CCoY (P4/mmm) by r²SCAN => largest atomic moment 1.31 μB, magnetisation 0.00 T, size of the spin polarisation at Fermi level 0.00 %, lead of parallel spins over the best other order -140 meV per magnetic atom
MnRhO4 (P21/c) by r2SCAN+U (remark: the magnetic order is undecided) => largest atomic moment 2.61 μB, magnetisation 0.39 T, size of the spin polarisation at Fermi level 99 %, lead of parallel spins over the best other order 4 meV per magnetic atom
As$_{3}$CoFe$_{2}$Na$_{3}$ (Pmmn) by r²SCAN => largest atomic moment 2.99 μB, magnetisation 0.00 T
ZrCoGe (Pnma) by r²SCAN => largest atomic moment 1.20 μB, magnetisation 0.00 T, size of the spin polarisation at Fermi level 0.00 %, lead of parallel spins over the best other order -11 meV per magnetic atom
GdAu3O6 (P-1) by r²SCAN (remark: the magnetic order is undecided) => largest atomic moment 6.89 μB, magnetisation 0.00 T, lead of parallel spins over the best other order 0.0 meV per magnetic atom
Al$_{3}$Fe$_{4}$ (I4/mmm) by r²SCAN => largest atomic moment 2.69 μB, magnetisation 0.00 T, size of the spin polarisation at Fermi level 0.00 %, lead of parallel spins over the best other order -14 meV per magnetic atom
BaGdO$_{3}$ (R$\bar{3}$c) by r²SCAN => largest atomic moment 6.64 μB, magnetisation 0.84 T, size of the spin polarisation at Fermi level 100 %, lead of parallel spins over the best other order 64 meV per magnetic atom
ZnCoS2 (I-42d) by r²SCAN => largest atomic moment 2.27 μB, magnetisation 0.00 T, lead of parallel spins over the best other order -111 meV per magnetic atom
GaVO3 (P-1) by r2SCAN+U => largest atomic moment 1.50 μB, magnetisation 0.00 T, lead of parallel spins over the best other order -12 meV per magnetic atom
As$_{10}$Be$_{10}$Mn$_{4}$Yb (C2/m) by r²SCAN => largest atomic moment 4.35 μB, magnetisation 0.00 T, lead of parallel spins over the best other order -35 meV per magnetic atom
FeO$_{6}$Rh$_{3}$ (R3) by r2SCAN+U => largest atomic moment 3.89 μB, magnetisation 0.00 T, lead of parallel spins over the best other order -2 meV per magnetic atom
Cr$_{2}$FO$_{3}$ (Pmn2$_{1}$) by r²SCAN (remark: the magnetic order is undecided) => largest atomic moment 2.20 μB, magnetisation 0.98 T, lead of parallel spins over the best other order 1 meV per magnetic atom
Mn$_{4}$O$_{15}$Sr$_{7}$ (I4/mmm) by r2SCAN+U => largest atomic moment 2.53 μB, lead of parallel spins over the best other order -64 meV per magnetic atom
CrSb2 (C2/c) by r²SCAN => largest atomic moment 3.40 μB, magnetisation 0.50 T, size of the spin polarisation at Fermi level 4 % [experiment: CrSb2 (I4/mcm): saturation moment per atom 0.4 μB (saturation moment); CrSb2 (Pnnm): ordered moment 1.94 μB (for Cr, by neutron diffraction)]
RuO2 (Pbcn) by r2SCAN+rVV10 => largest atomic moment 0.77 μB, magnetisation 0.00 T, size of the spin polarisation at Fermi level 0.00 %, lead of parallel spins over the best other order -61 meV per magnetic atom
CoCr$_{4}$MnO$_{8}$ (F$\bar{4}$3m) by r2SCAN+U => largest atomic moment 4.00 μB, magnetisation 0.31 T, lead of parallel spins over the best other order -38 meV per magnetic atom
Al$_{4}$CrFe (P4/mmm) by r²SCAN => largest atomic moment 2.07 μB, magnetisation 0.00 T, size of the spin polarisation at Fermi level 0.00 %, lead of parallel spins over the best other order -10 meV per magnetic atom
Sr4Ir6O19 (I23) by r²SCAN => largest atomic moment 0.51 μB, magnetisation 0.00 T, size of the spin polarisation at Fermi level 0.00 %, lead of parallel spins over the best other order -19 meV per magnetic atom
TaNbO3F3 (R3m) by r²SCAN => largest atomic moment 0.23 μB, magnetisation 0.00 T, size of the spin polarisation at Fermi level 0.00 %, lead of parallel spins over the best other order -22.2 meV per magnetic atom
CoMn$_{3}$Pd$_{2}$ (P$\bar{3}$m1) by r²SCAN => largest atomic moment 3.91 μB, magnetisation 1.95 T, size of the spin polarisation at Fermi level 34 %, lead of parallel spins over the best other order 79 meV per magnetic atom
AgNi$_{2}$O$_{4}$Pd (C2/m) by r²SCAN => largest atomic moment 0.93 μB, magnetisation 0.00 T, size of the spin polarisation at Fermi level 0.00 %, lead of parallel spins over the best other order -17 meV per magnetic atom
BeCrLiO$_{8}$P$_{2}$ (P3) by r2SCAN+U (remark: the magnetic order is undecided) => largest atomic moment 2.42 μB, magnetisation 0.27 T, lead of parallel spins over the best other order 0.0 meV per magnetic atom
Al$_{3}$C$_{3}$Ca (P6$_{3}$/mmc) by r²SCAN (remark: the magnetic order is undecided) => largest atomic moment 0.14 μB, magnetisation 0.07 T, size of the spin polarisation at Fermi level 50 %, lead of parallel spins over the best other order 3 meV per magnetic atom
Ti2Re (I4/mmm) by r²SCAN => largest atomic moment 0.49 μB, magnetisation 0.31 T, size of the spin polarisation at Fermi level 31 %, lead of parallel spins over the best other order 6.2 meV per magnetic atom